Simulation summary

[r²SCAN] InRuO4 (P2/c) (remark: not the ground state): maximum local spin moment = 1.669 μB
[r²SCAN] Rh6LaSe8 (R-3), neutral Se on the Rh site, 30-atom cell: mean radial shift ⟨Δr⟩ of the defect's first neighbours (negative if inward) = 0.196 Å, largest displacement of a host atom = 0.568 Å
[PBEsol+DMFT] MnHgTe2 (R-3m), In substituting for Hg, 1 in 7: largest persistent d-electron local moment in the paramagnet = 3.339 μB, largest instantaneous d-electron local moment = 3.530 μB
[TASK] GaBr2, (001) film, about 10 Å thick, with I for the outermost Br: electron affinity (EA) = 3.00 eV
[vdW-DF-C09] Al3Au2IrZrHf2 (Amm2), neutral Zr vacancy defect, 36-atom cell, from the pure elements (remark: doubtful: it includes the strain energy of another functional's geometry): energy of formation = 3.97 eV
[r²SCAN] PtTe2 (P-3m1), Ru dopant on a Pt site, 1 in 9: electronic DOS in a window of about ±0.4 eV centered on the Fermi energy = 0.307 states/eV per atom
[HSE] AgPdZr (P6_3/mmc), (11-20) surface, 4.7 Å film (remark: doubtful: it includes the strain energy of another functional's geometry): specific surface energy = 1.27 J m⁻²
[HSE] Ca4MgTe5 (R-3m), (11-20) surface, 6.6 Å film: specific surface energy = 0.66 J m⁻²
[OFR2] B8 AlAs: average volume per atom = 18.0 Å³ per atom; vs experimental value: AlAs (F-43m): volume = 22.67 Å³/atom (diffraction)
[HLE17] Ni14MnTa (P4/mmm): electronic DOS in a window of about ±0.4 eV centered on the Fermi energy = 1.052 states/eV per atom, spin polarization near EF = -54.36 %, maximum local spin moment = 3.966 μB
[TM] ZrLaSi (P4/nmm): average volume per atom = 24.4 Å³ per atom
[r²SCAN] AlB2-type VB2 (P6/mmm), Te substituting for B, 3.12% Te: electronic DOS in a window of about ±0.4 eV centered on the Fermi energy = 0.462 states/eV per atom
[HSE] PtRh2Nb (P4/mmm), vanadium dopant on a Nb site, 1 in 8: electronic DOS in a window of about ±0.4 eV centered on the Fermi energy = 0.481 states/eV per atom
[HSE] Ca2Pt4ZnSn3 (P-4m2), neutral Ca vacancy, 30-atom cell: electronic DOS in a window of about ±0.4 eV centered on the Fermi energy = 0.426 states/eV per atom
[GGA-PBEsol] IrPdPtAgO6 (R3): ΔEf = -0.36 eV/atom
[r²SCAN+SOC] rock-salt InAs (Fm-3m), Br dopant on an As site, 1 in 16 (remark: doubtful): electronic DOS in a window of about ±0.4 eV centered on the Fermi energy = 0.455 states/eV per atom
[HISS] Ti3CN2 (Cmcm), (110) surface, 8.0 Å film: work function = 3.55 eV
[HISS] Ni7GdO12 (Im-3), Sn dopant on a Ni site (6-fold site), 1 in 14: total spin magnetic moment of the cell = 28 μB, maximum local spin moment = 6.954 μB
[r²SCAN+SOC] InZnSc6 (P4/mmm), neutral B in an interstitial position, 32-atom cell (remark: doubtful: the cell, or its vacuum, may be too small for this result): electronic DOS in a window of about ±0.4 eV centered on the Fermi energy = 1.089 states/eV per atom
[WC] ordered GaP0.75As0.25 (I-42m), Zn dopant on a Ga site, 12.5% Zn: theoretical maximum bandgap in the neighbourhood of the Fermi energy = 1.070 eV, theoretical HOMO-LUMO energy gap ΔEHL = 0.000 eV; vs experimental value: GaP0.75As0.25 (alloy, F-43m): band gap = 2.12 eV (300 K, indirect, single-crystal epitaxial film, optical measurement)
[r²SCAN] CoY2S2Te2O14 (P-1), Lu dopant on an Y site, 1 in 4: ΔE_sub = 0.34 eV
[r²SCAN+SOC] ordered Hf1.5Zr0.5CSn (P3m1), neutral C vacancy defect (next to 3 Hf and 3 Zr), 32-atom cell: electronic DOS in a window of about ±0.4 eV centered on the Fermi energy = 0.410 states/eV per atom
[HISS] KRbSe5 (Cm), (010) surface, 8.4 Å film: electron affinity (EA) = 2.85 eV
[GGA-PBEsol] HfZr2TiO8 (Imm2), (010) surface, 10.1 Å film (remark: doubtful: a label or description may not fit the structure that was computed): specific surface energy = 1.07 J m⁻²